DFT results

HfO4W (#2)
functional: r2SCAN+U
computed band gap: 1.65 eV

FeO4Ru (#65)
functional: r2SCAN
computed band gap: 0.00 eV

YZrFe2Ir2 (Imm2)
functional: r2SCAN
computed band gap: 0.00 eV

YMoO3 (Pnma)
functional: HSE06
computed band gap: 2.70 eV

Mo2N3 (P-62m)
functional: r2SCAN
computed band gap: 0.00 eV

AuF6Y (#33)
functional: r2SCAN
computed band gap: 3.09 eV

AsNiSb (#61)
functional: HSE06
computed band gap: 0.00 eV

SnTi2Zn3 (#109)
functional: r2SCAN
computed band gap: 0.00 eV

Ga2Mg3O6 (#51), spin polarization neglected
functional: r2SCAN
computed band gap: 3.07 eV

LaYGa2O6 (Pmc21)
functional: r2SCAN
computed band gap: 4.42 eV

Ba3O9Sm4 (#146)
functional: r2SCANh
remark: 4f levels left out
computed band gap: 4.77 eV

BiLaOS2 (#129)
functional: HSE06
computed band gap: 1.24 eV
experiment: optical gap 1.0 eV (from a Tauc plot that assumes a direct transition, at an unstated temperature, by diffuse reflectance, on a powder)

CoF2 (cobaltous fluoride) (#60)
functional: HSE06
computed band gap: 4.95 eV

O6RuW (#12)
functional: r2SCAN+rVV10
computed band gap: 0.09 eV

Al2MgSe4 (#111)
functional: r2SCAN+rVV10
computed band gap: 2.70 eV

Br12Cs4Er2GaIn (#2)
functional: HSE06
remark: 4f levels left out
computed band gap: 3.67 eV

NiSiZr (#216)
functional: HSE06
computed band gap: 0.99 eV

ScFe4Si2 (Pnnm)
functional: r2SCAN
computed band gap: 0.00 eV

Ag6Sn (#65), spin polarization neglected
functional: r2SCAN
computed band gap: 0.00 eV

perovskite MnO3V
functional: r2SCAN
computed band gap: 0.00 eV

Fe2RhGe (F-43m)
functional: r2SCAN
computed band gap: 0.00 eV

GaCrO3 (C2/m)
functional: r2SCAN+U
computed band gap: 2.99 eV

BiCoGaO6 (P-31c)
functional: r2SCAN+U+rVV10
computed band gap: 0.74 eV

B24Br6FN22O2Sb5 (#1)
functional: HSE06
computed band gap: 1.19 eV